MgCd₂Te₃ (magnesium cadmium telluride) [#36], -2.25% strain along the [001] axis, no transverse cell relaxation / r2SCAN / static dielectric constant: 9.0
BaSrMgMoO6 [F-43m] / r2SCAN / static dielectric constant: 27.8
PbSn2ZnS4 [Cm] / PBEsol (remark: doubtful) / static dielectric constant: 34.1
AgAlO2 [Pna21], +3.6% shear strain between [001] and [010] / PBEsol (remark: doubtful) / static dielectric constant: 9.9
InNbO4 [Pnc2], +1.2% biaxial strain in the (001) plane / r2SCAN / static dielectric constant: 20.2
ZnV2O6 [C2] / PBEsol (remark: doubtful: this method may have relaxed the cell to another structure than the given one) / static dielectric constant: 12.8; vs experiment: static permittivity = 14.6 (by microwave dielectric measurement, on a sintered ceramic)
orthorhombic bismuth metasilicate [#36], -0.5% (100) biaxial strain / r2SCAN / static dielectric constant: 34.8; vs experiment: unstrained Bi2SiO5 (orthorhombic, Cmc21): static permittivity = 30
YAuTe₂ (yttrium gold telluride) [#166] / PBEsol (remark: doubtful) / static dielectric constant: 12.6
KBrF₂ [#194], constrained to the RbBrF₂ lattice / r2SCAN / static dielectric constant: 6.6
SrAl2O4 [Pnma] / r²SCAN+D3(BJ) / static dielectric constant: 12.0
CsYS₂ (cesium yttrium sulfide) [#166] / r2SCAN / static dielectric constant: 11.6
Zn₂CaH₃O₃F₃ [#8] / r2SCAN / static dielectric constant: 7.3
Cs₂SeCl₄Br₂ [#139], +3% (001) biaxial strain / r2SCAN / static dielectric constant: 7.3
PbSnAu₂Ag₂O₄ [#5], -0.5% (001) biaxial strain / PBEsol (remark: doubtful) / static dielectric constant: 16.2
ZnBe₃SeTe₃ [#160] / PBEsol / static dielectric constant: 9.4
Li₅NBr₂ [#71] / r2SCAN / static dielectric constant: 7.7